{"formula": "monoclinic Rb2NaLi3H6", "sg": "C2", "xc": "r2SCAN", "static k value": 10.5}
{"formula": "rhombohedral Al4P2AsSb", "sg": "R3m", "xc": "PBEsol", "B_0 [GPa]": 72}
{"formula": "Ti2Pt2GeSn", "sg": "R3m", "xc": "PBEsol", "B_0 [GPa]": 159}
{"formula": "CdMn2TiO6", "sg": "R3", "case": "on the lattice of CdMn2SnO6", "xc": "PBEsol", "remark": "without LO-TO splitting", "maximum zone-center phonon frequency (no LO-TO splitting) [cm⁻¹]": 586}
{"formula": "β-beryllium oxide", "xc": "r2SCAN", "frequency of the lowest Γ-point optical mode (negative values denote imaginary frequencies) [cm⁻¹]": 188.8, "average lattice thermal conductivity at 300 K [W/(m K)]": 207.0, "basal-plane (⊥ c) lattice thermal conductivity at T = 300 K [W/(m K)]": 161.5, "lattice thermal conductivity in the c direction at 300 K [W/(m K)]": 297.8, "κ_l,avg (300 K, no isotope scattering) [W/(m K)]": 209.0, "measured": "BeO (bromellite, P63mc): thermal conductivity = 370 W/(m K) (in the basal plane); BeO (wurtzite, P63mc): thermal conductivity = 250 W/(m K) (ceramic)"}
{"formula": "orthorhombic Nb2TaTiSi2", "sg": "Immm", "xc": "PET-OMat-S (machine-learned potential)", "mean atomic volume [Å3/atom]": 16.3}
{"formula": "trigonal In2GaAlP4", "sg": "P3m1", "case": "at 8 GPa", "xc": "r2SCAN", "remark": "without LO-TO splitting", "maximum zone-center phonon frequency (no LO-TO splitting) [cm⁻¹]": 486}
{"formula": "InGaAl3P5", "sg": "Imm2", "xc": "r2SCAN+D3(BJ)-ATM", "directionally averaged hole effective mass (harmonic mean) [m₀]": 0.323}
{"formula": "rhombohedral ZnHfO3", "sg": "R-3", "xc": "PBEsol", "frequency of the lowest Γ-point optical mode (negative values denote imaginary frequencies) [cm⁻¹]": 107.1, "average ε_∞": 4.774, "isotropically averaged refractive index n(λ → ∞)": 2.185, "Δn (n_e − n_o)": -0.132}
{"formula": "hexagonal ZrAuGe", "sg": "P-6m2", "xc": "r2SCAN", "DOS within ~0.4 eV of E_F [states/eV per atom]": 0.452, "maximum phonon frequency at Γ (simulation cell) [cm⁻¹]": 211.1}
{"formula": "tetragonal CaMnSn", "sg": "P4/nmm", "xc": "HSE06", "maximum site-projected spin moment [Bohr magnetons]": 4.536}
{"formula": "trigonal Hf2Nb2VN5", "sg": "P3m1", "xc": "PBEsol", "calculated bandgap energy [eV]": 0.00}
{"formula": "orthorhombic Ni5Tl", "sg": "Cmmm", "xc": "PBEsol+SOC", "calculated bandgap energy [eV]": 0.00}
{"formula": "rhombohedral SiP (silicon phosphide)", "sg": "R3m", "case": "in the GeP lattice", "xc": "r2SCAN", "calculated bandgap energy [eV]": 0.36, "measured": "unstrained SiP (Cmc21): band gap = 1.71 eV"}
{"formula": "monoclinic Cs3LaY2S6", "sg": "Cm", "xc": "PBEsol", "VRH shear modulus G [GPa]": 22.32, "VRH Young's modulus [GPa]": 56.97, "isotropic Poisson ratio (VRH)": 0.276, "longitudinal sound velocity v_l (polycrystalline) [km/s]": 4.095, "isotropic aggregate V_S [km/s]": 2.277}
{"formula": "tetragonal HfRu2B2", "sg": "I4/mmm", "case": "at 4 GPa", "xc": "r2SCAN-L", "mean atomic volume [Å3/atom]": 11.9}
{"formula": "KPbSb", "sg": "P4/nmm", "xc": "PET-OMAD-S (machine-learned potential)", "mean atomic volume [Å3/atom]": 38.3}
{"formula": "hexagonal BaO (barium oxide)", "sg": "P6_3/m", "xc": "r2SCAN", "isotropic aggregate V_S [km/s]": 1.316, "Debye characteristic temperature from elastic data [K]": 140.1, "measured": "BaO (rock salt, Fm-3m): transverse speed of sound = 2.43 km/s (polycrystal), Debye temperature = 296.4 K (280 K, from elastic constants, Hill average of single-crystal constants)"}
{"formula": "IrNiSi2", "sg": "Pmc21", "xc": "PBEsol", "remark": "without LO-TO splitting", "maximum zone-center phonon frequency (no LO-TO splitting) [cm⁻¹]": 437}
{"formula": "trigonal Sn3VS7Te", "sg": "P3m1", "case": "in the Sn3ZrS7Te lattice", "xc": "HSE06+D3(BJ)", "DOS within ~0.4 eV of E_F [states/eV per atom]": 0.086, "spin polarization near the Fermi level [%]": 53.42, "maximum site-projected spin moment [Bohr magnetons]": 1.820}
{"formula": "NaGaP2Se3S3", "sg": "P1", "xc": "HSE06+D3", "calculated bandgap energy [eV]": 2.40}
{"formula": "tetragonal B2NP", "sg": "I-42d", "case": "at 1.5 GPa", "xc": "PBEsol", "mean atomic volume [Å3/atom]": 8.4}
{"formula": "trigonal Hf3SSe5", "sg": "P3m1", "xc": "r2SCAN+D3(BJ)", "mean atomic volume [Å3/atom]": 24.8}
{"formula": "cubic Ba3SrO4", "sg": "Pm-3m", "xc": "optB88-vdW", "calculated lowest direct band-gap energy E_dir [eV]": 2.215}